Calculated properties

Compound; Space group; lab value; Functional; Bulk modulus by the RPA [GPa]
columbite titania; -; bulk modulus 206 GPa (quasi-hydrostatic compression in a laser-heated diamond anvil cell); the RPA on the bulk modulus (on r2SCAN's orbitals); 232
mercuric telluride; #216; bulk modulus 45.5 GPa; the RPA on the bulk modulus (on r2SCAN's orbitals); 45